DFT results

## VS$_{2}$ (vanadium sulfide) (No. 164)
PBE+D3(BJ) results
lattice parameter a: 3.138 angstrom
c-axis lattice parameter: 5.607 angstrom
expt.: a = 3.231, c = 5.709 Å (powder, 5 K, synchrotron X-ray diffraction)

## Cd4Se3Te (P3m1)
GGA-PBE results
lattice parameter a: 4.460 angstrom
c-axis lattice parameter: 14.57 angstrom

## SrCo$_{2}$P$_{2}$ (strontium cobalt phosphide) (No. 139), $\mathrm{Sb_{P}}$ defect, 25% Sb
GGA-PBEsol results
lattice parameter a: 3.841 angstrom
c-axis lattice parameter: 11.70 angstrom
mean dopant-site bond length (CN = 4): 2.466 angstrom
volume change per atom: 8.596 %

## HfNbS4 (P-3m1), V substituting for Nb, 1 in 4
PBE+D3(BJ) results
remark: doubtful
lattice parameter a: 3.471 angstrom
c-axis lattice parameter: 11.40 angstrom
mean dopant-site bond length (CN = 6): 2.441 angstrom
volume change per atom: -0.444 %

## 4H-Ag (No. 194), $\mathrm{Cd_{Ag}}$ defect (site 2 of 2), 1 in 36
GGA-PBEsol results
lattice parameter a: 2.871 angstrom
c-axis lattice parameter: 9.401 angstrom
mean dopant-site bond length (CN = 12): 2.884 angstrom
volume change per atom: 0.385 %

## VNbC$_{2}$ (vanadium niobium carbide) (No. 187)
GGA-PBEsol results
lattice parameter a: 2.932 angstrom
c-axis lattice parameter: 5.490 angstrom

## W2SSe3 (P3m1), Bi substituting for S, 1 in 4
PBE+D3(BJ) results
lattice parameter a: 3.263 angstrom
c-axis lattice parameter: 12.98 angstrom
mean dopant-site bond length (CN = 3): 2.858 angstrom
volume change per atom: 3.841 %

## ReRuB$_{4}$ (rhenium ruthenium boride) (No. 187), $\mathrm{Mn_{Ru}}$ defect, 1 in 4
r2SCAN meta-GGA results
lattice parameter a: 2.893 angstrom
c-axis lattice parameter: 7.321 angstrom
mean dopant-site bond length (CN = 8): 2.165 angstrom
volume change per atom: -1.584 %

## defect chalcopyrite CdGa2S4 (I-4), Si substituting for Ga (site 2 of 2), 10% Si
GGA-PBEsol results
lattice parameter a: 5.544 angstrom
c-axis lattice parameter: 10.27 angstrom
mean dopant-site bond length (CN = 4): 2.167 angstrom
volume change per atom: 0.823 %

## Ge2 Mo1 Si2 Ta1 (No. 12)
GGA-PBEsol results
lattice parameter a: 8.786 angstrom
cell length b: 3.280 angstrom
c-axis lattice parameter: 6.568 angstrom
ρ: 9.045 g/cc
mean distance to the closest neighbouring atom: 2.680 angstrom
interaxial angle β in the conventional cell: 111.9 °

## Co-Al compound CoAl (No. 166)
GGA-PBE results
lattice parameter a: 4.031 angstrom
c-axis lattice parameter: 4.939 angstrom
ρ: 6.157 g/cc
mean distance to the closest neighbouring atom: 2.469 angstrom
average nearest-neighbor distance around Co (CN = 8): 2.469 angstrom
expt.: CoAl (B2, Pm-3m): density 6.14 g/cm³ (from lattice parameters)

## bronze-phase TiO$_{2}$
GGA-PBE results
lattice parameter a: 12.26 angstrom
cell length b: 3.752 angstrom
c-axis lattice parameter: 6.614 angstrom
ρ: 3.647 g/cc
mean distance to the closest neighbouring atom: 1.860 angstrom
interaxial angle β in the conventional cell: 107.0 °
expt.: a = 12.197, b = 3.754, c = 6.535 Å (on the paper's own axes), density 3.73 g/cm³ (TiO2(B), monoclinic)

## KFeSe$_{2}$ (potassium iron selenide) (No. 15)
GGA-PBE results
remark: not the ground state
lattice parameter a: 7.337 angstrom
cell length b: 11.69 angstrom
c-axis lattice parameter: 5.600 angstrom
ρ: 3.784 g/cc
mean distance to the closest neighbouring atom: 2.618 angstrom
interaxial angle β in the conventional cell: 112.5 °

## SiC (No. 8), $\mathrm{B_{C}}$ defect (next to 2 C and 2 Si), 1 in 15
GGA-PBE results
lattice parameter a: 10.54 angstrom
cell length b: 3.038 angstrom
c-axis lattice parameter: 7.838 angstrom
mean dopant-site bond length (CN = 4): 1.913 angstrom
volume change per atom: 1.102 %

## mohite (SnCu$_{2}$S$_{3}$), $\mathrm{Zn_{Cu}}$ defect (site 1 of 2), 25% Zn
r2SCAN meta-GGA results
lattice parameter a: 6.686 angstrom
cell length b: 11.55 angstrom
c-axis lattice parameter: 6.823 angstrom
mean dopant-site bond length (CN = 4): 2.360 angstrom
volume change per atom: 3.797 %

## Sc$_{4}$AlN$_{5}$ (scandium aluminum nitride) (No. 166), $\mathrm{C_{N}}$ defect (site 3 of 3), 1 in 20
GGA-PBEsol results
lattice parameter a: 3.111 angstrom
c-axis lattice parameter: 38.06 angstrom
mean dopant-site bond length (CN = 6): 2.240 angstrom
volume change per atom: 0.575 %